First-principles data

Measurements on BaCu13 (Fm-3c) find a band gap of 0 eV (a metal, no gap). r2SCAN meta-GGA predicts that BaCu13 [Fm-3c] has a calculated band gap of 0.00 eV.
HSE06 hybrid DFT gives monoclinic Ca3UO4(CO3)2 [C2/c] a calculated band gap of 3.77 eV.
G0W0 with spin-orbit coupling predicts that rhombohedral SeO3 [R-3] has a calculated band gap of 5.03 eV.
HSE06 hybrid DFT predicts that orthorhombic zinc beryllium sulfide Zn3BeS4 [Pmn21] has a calculated band gap of 4.09 eV.